DFT results

Ti3Se4 [P6_3/m], Te_Se (4-fold site), 1 in every 16 substituted | PBEsol | lattice constant a 9.833 Å | lattice constant c 3.511 Å | mean distance from the doped site to its 4 nearest neighbours 2.724 Å | change in volume per atom 1.132 %
Cs3Bi2AsF18 [P-3] | PET-MAD-S 1.6 (machine-learned potential) | shear modulus (Hill average) 6.58 GPa | Young's modulus (Hill average) 17.02 GPa | highest zone-centre vibration of the computed cell 676.8 cm⁻¹ | energy of mixing from CsAsF6 and CsBiF6 in the R-3 structure 3.500 meV/atom | Poisson's ratio (Hill average) 0.294 | longitudinal speed of sound in a polycrystal 2.206 km/s
MnAu2Al [Fm-3m], neutral Au_Al, 32-atom supercell, elemental reference states | PBE | formation energy 0.73 eV
InTeI [P2_1/c], 2D slab, number of layers: 2 | PET-OMat-S+D3(BJ) (machine-learned potential) | cleavage energy 0.27 J/m2
silicon disulfide, (110)-oriented film, around 10 angstroms thick, outermost sulfur swapped out for tellurium | LDA | calculated band gap 1.56 eV
InTe [I4/mcm], (101) surface, 10.8 Å film | revTPSS | work function 4.13 eV
alpha-PbO2-type SnO2 [Pbcn] | PBE | calculated band gap 0.94 eV; vs experiment: SnO2 (Pbcn): band gap 3.74 eV (film, optical transmission)
TiNbAl6 [C2/m] | PBEsol | density of states within about 0.4 eV of the Fermi level 0.322 states/eV per atom
ZrSn3Se8 [P-3m1], 2D slab, number of layers: 2 | revTPSS | hole mass (harmonic mean over directions) 0.533 m_e
chalcopyrite copper gallium telluride, neutral Te_i, 32-atom simulation cell | PBE | largest shift of a host atom 1.376 Å
Hf3P2Se3 [P-62m] | PBE | formation energy -0.90 eV/atom
ScInAlGaN4 [P2/m] | SevenNet-0 (machine-learned potential) | formation energy -0.68 eV/atom
MgCdGa4O8 [F-43m] | PBEsol | volume 11.0 Å³/atom
bcc iron [Im-3m], (111) face, 9.8 Å thick film | PBEsol (remark: doubtful: it includes the strain energy of another functional's geometry) | surface energy 3.14 J/m2; vs experiment: Fe (Im-3m): mean surface energy 2.1 J/m² (generally measured just below the melting point)
SrPb [P2_1/m] | r2SCAN | density of states within about 0.4 eV of the Fermi level 0.395 states/eV per atom
beta-tin(IV) nitride | SevenNet-0 (machine-learned potential) (remark: without LO-TO splitting) | highest zone-center phonon frequency 704 cm-1